PdNi (space group R-3m) by GGA-PBEsol → mean atomic volume 12.7 Å^3/atom
diamond cubic Si (space group Fd-3m) by GGA-PBEsol → mean atomic volume 20.1 Å^3/atom [experiment: volume 20.02 Å³/atom (298 K, diffraction)]
VSe (space group No. 194) by GGA-PBEsol (remark: not the ground state) → mean atomic volume 16.7 Å^3/atom [experiment: volume 16.59 Å³/atom (diffraction)]
NiCu3 (space group R-3m) by GGA-PBEsol → mean atomic volume 11.0 Å^3/atom
TiCrN<sub>2</sub> (space group No. 123) by GGA-PBE → mean atomic volume 9.3 Å^3/atom
AlGaB<sub>2</sub>P<sub>4</sub> (space group No. 111) by PET-OMAD-S+D3(BJ) (machine-learned potential) → mean atomic volume 15.2 Å^3/atom
NbVN<sub>2</sub> (space group No. 156) by PET-MAD-S 1.6 (machine-learned potential) → mean atomic volume 11.8 Å^3/atom
Al<sub>2</sub>AsP (space group No. 115) by revPBE+D3(BJ) → mean atomic volume 21.1 Å^3/atom
ZnCdGe<sub>2</sub>P<sub>4</sub> (space group No. 82) by GGA-PBEsol → mean atomic volume 21.0 Å^3/atom
YAlO<sub>3</sub> (space group No. 167) by GGA-PBEsol → mean atomic volume 10.0 Å^3/atom [experiment: YAlO3 (P63/mmc): volume 12.34 Å³/atom (diffraction)]
cubic Li<sub>2</sub>S by PET-MAD-S 1.6+D3(BJ) (machine-learned potential) → mean atomic volume 14.9 Å^3/atom [experiment: volume 15.62 Å³/atom (diffraction)]
Cd4S2TeSe (space group Pm) by WC → mean atomic volume 27.6 Å^3/atom